{"formula": "rhombohedral Ag2InSb", "sg": "R-3m", "xc": "r2SCAN+rVV10", "volume [Å³/atom]": 22}
{"formula": "monoclinic TiK2F4Cl2", "sg": "C2/m", "xc": "SevenNet-0+D3(BJ) (machine-learned potential)", "shear modulus (Hill average) [GPa]": 9.88, "Young's modulus (Hill average) [GPa]": 25.72, "highest zone-centre vibration of the computed cell [cm⁻¹]": 582.5, "Poisson's ratio (Hill average)": 0.302, "longitudinal speed of sound in a polycrystal [km/s]": 3.641, "transverse speed of sound in a polycrystal [km/s]": 1.940}
{"formula": "tetragonal AlIr2Sr2Si", "sg": "P4mm", "case": "-3% biaxial strain parallel to (001)", "xc": "MACE-MPA-0 (machine-learned potential)", "remark": "without LO-TO splitting", "highest zone-center phonon [cm-1]": 294}
{"formula": "hexagonal BiSeBr", "sg": "P63mc", "xc": "vdW-DF-cx", "formation energy [eV/atom]": -0.7}
{"formula": "rhombohedral AuGdSTe", "sg": "R-3m", "xc": "HSE06+D3(BJ)", "magnetic moment [μB/atom]": 1.8}
{"formula": "trigonal VTi5C6", "sg": "P-3m1", "xc": "DFT (r2SCAN)", "formation energy [eV/atom]": -1.0}
{"formula": "tetragonal K2RbFrOCl2", "sg": "I4mm", "xc": "DFT (PBEsol)", "remark": "doubtful", "hole mass (harmonic mean over directions) [m_e]": 1.539}
{"formula": "δ-AlLiO2", "measured": "AlLiO2 (P41212): thermal conductivity = 13.5 W/(m K) (300 K, experimental value quoted from Ortiz et al.)", "xc": "PET-OMat-S (machine-learned potential)", "mean lattice thermal conductivity at 300 K [W/(m K)]": 19.18, "lattice thermal conductivity across the c axis at 300 K [W/(m K)]": 19.72, "lattice thermal conductivity along the c axis at 300 K [W/(m K)]": 18.12, "mean lattice thermal conductivity at 300 K with a single isotope of each element [W/(m K)]": 19.32}
{"formula": "BaRhCu2", "sg": "R3m", "xc": "DFT (r2SCAN)", "volume [Å³/atom]": 22}
{"formula": "trigonal Cu3TlO2", "sg": "P-3m1", "xc": "DFT (PBEsol)", "remark": "doubtful: it relaxed to a cell whose proportions differ from the given one's by over 8%; without LO-TO splitting", "highest zone-center phonon [cm-1]": 596}
{"formula": "tetragonal Pd2YZn", "sg": "P4/mmm", "xc": "PET-OMat-S (machine-learned potential)", "lowest optical phonon at the zone centre (negative if imaginary) [cm⁻¹]": 97.92}
{"formula": "orthorhombic In2Sc2YN5", "sg": "Imm2", "xc": "DFT (r2SCAN)", "remark": "without LO-TO splitting", "highest zone-center phonon [cm-1]": 612}